## HfN2Ta in P-6m2, (11-20) facet, film 9.0 angstroms in thickness
CHGNet 0.3.0 (machine-learned potential) results
surface energy: 1.08 J/m²

## half-Heusler PdSbSc in F-43m
WC results
remark: doubtful: it includes the strain energy of another functional's geometry
energy of formation: -1.06 eV per atom

## rock-salt CTi, (001) facet, film 17.2 angstroms in thickness
DFT (PBE) results
work function: 4.52 eV
lab value: work function 3.8 eV ((001) face, experiment quoted from Oshima et al.)

## Janus PtSSe in P3m1
PBE+D3(BJ) results
lattice constant a: 3.679 Å
lattice constant c: 4.710 Å
density: 9.210 g/cm³
mean distance to the nearest neighbour: 2.452 Å
mean spacing of the layers: 4.710 Å

## AsIn3P2 in I-4m2, neutral vacant In site (next to 4 P), 30 atoms per supercell
PBE+D3 results
theoretical widest gap near the Fermi level: 0.403 eV
theoretical gap between filled and empty levels: 0.000 eV

## ordered Mg0.25Zn0.75O in I-42m, neutral antisite Mg on the Zn sublattice (site 1 of 2), 32 atoms per supercell
DFT (PBEsol) results
mean outward shift of the defect site's first shell of neighbours: -0.009 Å
largest shift of a host atom: 0.017 Å

## ordered YSc0.5In1.5Al0.5Ga0.5N4 in Cm
DFT (LDA) results
mean electron mass: 0.37 electron masses

## Pb7S6Se in C2/m
r2SCAN+rVV10 results
energy of formation: -0.73 eV per atom

## ordered NaTa0.5Nb0.5O3 in R3m
DFT (PBEsol) results
volume: 12.3 Å³ per atom

## PdTiZn2 in P4/mmm, (110) facet, film 8.5 angstroms in thickness
DFT (PBEsol) results
surface energy: 1.62 J/m²

## rutile-type ZrO2 in P42/mnm, (100) surface, 9.7 Å film
hybrid DFT (HSE06) results
theoretical band gap: 5.58 eV
lab value: bulk ZrO2 (P21/c): band gap 5.5 eV

## AlBN2 in Cm, (010) facet, film 4.0 angstroms in thickness
DFT (PBE) results
ionization potential: 4.80 eV

## half-Heusler BiCuMg, neutral vacant Bi site, 24 atoms per supercell
PBE+D3 results
density of states within about 0.4 eV of the Fermi level: 0.302 states/eV per atom

## Hf3SSe2Te3, two-dimensional structure
DFT (PBEsol) results
work function: 4.76 eV

## Li3Al2GaO6 in C2/m, neutral Ga-on-Al antisite, 48-atom cell
optB86b-vdW results
theoretical widest gap near the Fermi level: 5.289 eV
theoretical gap between filled and empty levels: 5.289 eV

## ordered GaTe0.5Se0.5 in P3m1
MACE-MPA-0+D3(BJ) (machine-learned potential) results
shear modulus (Hill average): 18.56 GPa
Young's modulus (Hill average): 46.27 GPa
elastic constant C11: 70.75 GPa
elastic constant C12: 21.82 GPa
elastic constant C13: 14.43 GPa
elastic constant C33: 41.82 GPa

## InO4ScZn in R3m, Li at the Zn position, 14.3% Li doping
DFT (PBEsol) results
lattice constant a: 3.393 Å
lattice constant c: 26.33 Å
mean distance from the doped site to its 4 nearest neighbours: 2.106 Å
change in volume per atom: -0.100 %

## scheelite-type MoO4Pb, Nb at the Mo position, 1 of 4 replaced
DFT (PBE) results
theoretical widest gap near the Fermi level: 2.174 eV
theoretical gap between filled and empty levels: 0.000 eV

## ordered RbCsSe1.5S1.5 in Cm, (010) facet, film 8.0 angstroms in thickness
PET-MAD-S 1.6 (machine-learned potential) results
surface energy: 0.24 J/m²

## AlO3Y in R-3c, (11-20) facet, film 5.3 angstroms in thickness
DFT (PBEsol) results
theoretical band gap: 4.06 eV

## Ag2ClBr in R-3m, (11-20) surface, 8.1 Å film
DFT (PBE) results
surface energy: 0.23 J/m²

## CdO3Zn2 in Cmc21, neutral vacant O site (site 2 of 3), pure-element reservoirs, 24-atom supercell
DFT (r2SCAN) results
defect formation energy: 3.30 eV

## Cs2SnI6 in Fm-3m, (111) surface, 13.9 Å film
PET-MAD-S 1.6 (machine-learned potential) results
surface energy: 0.07 J/m²

## ordered Sn0.5Ge0.5Te in P4/mmm, (110) facet, film 9.1 angstroms in thickness
DFT (PBEsol) results
remark: doubtful
work function: 4.03 eV